Simulation summary

formula & symmetry & case & theory & remark & result & expt. \\
\hline
AgHgPS4 & I-4 & - & HSE06 hybrid DFT & - & calculated bandgap 2.47 eV & AgHgPS4 (Pc): band gap 2.63 eV (optical band gap) \\
Mn4SiC2As & P-6m2 & - & DFT (PBEsol) & not the ground state & N(E) within ~0.2 eV of EF 0.651 states/eV per atom; spin polarization near the Fermi level -11.80 %; maximum site-projected spin moment 1.781 μ_B; MAE (positive for easy axis) -0.006 meV per atom; magneto-crystalline anisotropy energy (MAE) per volume (positive values favour an easy axis) -0.094 MJ/m³; orbital moment m_orb of the most strongly magnetic element 0.002 μ_B & - \\
La2GaTe & P4/mmm & - & PET-MAD-S 1.6 (machine-learned potential) & - & lowest optical phonon frequency at Γ (imaginary shown as negative) 41.79 1/cm & - \\
CHCl3 & P6_3 & pressurized to 3 GPa & rVV10 & - & average volume per atom 16.9 A^3/atom & - \\
CaPbAl2O5 & Cm & - & MGGAC & - & me* 0.44 m0 & - \\
Sb2Sc4Se9 & Cm & - & r²SCAN+D3(BJ) & - & crystallographic density Dx 5.017 g/cm^3; average nearest-neighbour interatomic distance 2.665 angstrom; cell parameter a 19.11 angstrom; b 3.894 angstrom; lattice parameter c 13.12 angstrom; β angle of the conventional unit cell 129.7 ° & - \\
O4TaY & Cmc2_1 & uniaxial strain ∥ [001]: +3%, transverse dimensions constant & r2SCAN meta-GGA & - & me* 1.57 m0 & - \\
O2Te & C2/c & shear strain of +1.5% between the [100] and [010] directions & mBEEF & - & me* 0.50 m0 & - \\
AuF4Pt & C2/m & - & SevenNet-0 (machine-learned potential) & - & average volume per atom 16.7 A^3/atom & - \\
GeO8Pb2Zn2 & C2/m & using the Zn2Sn2GeO8 cell parameters & r2SCAN meta-GGA & - & calculated minimum direct band gap 1.224 eV & - \\
MnO6ScTi2 & R3 & - & SevenNet-l3i5 (machine-learned potential) & - & Voigt–Reuss–Hill shear modulus 55.62 GPa; aggregate Young's modulus Y (VRH) 150.4 GPa; elastic tensor component C11 265.7 GPa; elastic tensor component C12 153.2 GPa; elastic tensor component C13 122.4 GPa; elastic tensor component C33 215.6 GPa & - \\
CdPd7 & Fm-3m & - & RPA@r²SCAN & - & formation energy from the elements -0.21 eV/atom & - \\
CdHg3Te7Zn3 & R3m & - & Stillinger-Weber (force field) & - & lowest optical phonon frequency at Γ (imaginary shown as negative) 17.24 1/cm & - \\
CoScZnZr & P4mm & - & DFT (PBEsol) & - & formation energy from the elements -0.33 eV/atom & - \\
Au4ScSn & F-43m & using the ScCu4Sn cell parameters & r2SCAN meta-GGA & - & calculated bandgap 0.00 eV & - \\
MgPd2Zn & Fm-3m & - & rMS-RPBEl & - & N(E) within ~0.2 eV of EF 0.434 states/eV per atom; ⟨vF⟩ 6.832 10⁵ m/s & - \\
La2CoIn8 & P4/mmm & - & DFT (PBEsol) & - & lowest optical phonon frequency at Γ (imaginary shown as negative) 47.21 1/cm & - \\
CCrN5NbW4 & Pm & - & HSE06 hybrid DFT & - & total magnetic moment per atom 0.21 μB per atom & - \\
Fe3Mn2Sn3 & Pmmm & - & MACE-MPA-0 (machine-learned potential) & - & formation energy from the elements 0.17 eV/atom & - \\
FeNiPd & Ama2 & - & r2SCAN meta-GGA & doubtful: it includes the strain energy of another functional's geometry & total energy with respect to the Amm2 structure 5.93 meV per atom & - \\
C31H19N3 & Cc & pressurized to 3 GPa & r²SCAN+D3(BJ) & - & hole eff. mass (directional harmonic avg.) 2.394 m0 & - \\
β-InSe & - & (0001) in-plane biaxial strain of +1% & r²SCAN+D3(BJ) & without LO-TO splitting & highest optical phonon frequency at Γ 225 1/cm & unstrained InSe (P63/mmc): highest zone-centre phonon 227 cm⁻¹ (micro-Raman at room temperature) \\
BaO3W & Pm-3m & - & DFT (PBEsol) & - & N(E) within ~0.4 eV of EF 0.336 states/eV per atom & - \\
SeSr4Te3 & Cmmm & -1.2% [100] uniaxial strain & PET-MAD-S 1.6 (machine-learned potential) & - & strain energy 0.835 meV per atom; σ_uniaxial (tensile > 0) -0.625 GPa & - \\
CSnTaZr & P3m1 & P3m1 chemical order, 17% hetero-pairs & BLYP & - & N(E) within ~0.4 eV of EF 0.468 states/eV per atom & - \\
tetragonal O3SnSr & - & pressurized to 1.5 GPa & HSE06 hybrid DFT & - & cell parameter a 5.655 angstrom; lattice parameter c 8.195 angstrom; crystallographic density Dx 6.445 g/cm^3; average nearest-neighbour interatomic distance 2.153 angstrom; shortest Sr nearest-neighbour distance 2.588 angstrom; distance from strontium to the furthest atom in its first coordination sphere 2.828 angstrom & O3SnSr (perovskite, Pnma) at ambient pressure: density 6.434 g/cm³ (from unit-cell volume) \\
vacancy-ordered double perovskite Cs2I6Te & - & - & HSE06 hybrid DFT & - & calculated bandgap 1.93 eV & optical gap 1.59 eV (UV-vis reflectance) \\
C2Hf3NbSi2 & P3m1 & +4.5% [1-100] uniaxial strain & r2SCAN meta-GGA & - & average Poisson strain -1.284 % & - \\
TiIrSi & Pnma & +1% uniaxial strain along [001] & PET-OMAD-S (machine-learned potential) & - & strain energy 1.162 meV per atom; σ_uniaxial (tensile > 0) 2.634 GPa & - \\
PdAgCu3 & C2/c & - & r2SCAN meta-GGA & - & average volume per atom 13.3 A^3/atom & - \\
Al5Ir2Ta & I4/mmm & using the TaCo2Al5 cell parameters & r2SCAN meta-GGA & - & average nearest-neighbour interatomic distance 2.537 angstrom; average distance from the Ir site to its 12 nearest neighbors 2.596 angstrom & - \\
Cu2LuSi2Y & P-6m2 & - & r2SCAN meta-GGA & doubtful: it includes the strain energy of another functional's geometry & formation energy from the elements -0.71 eV/atom & - \\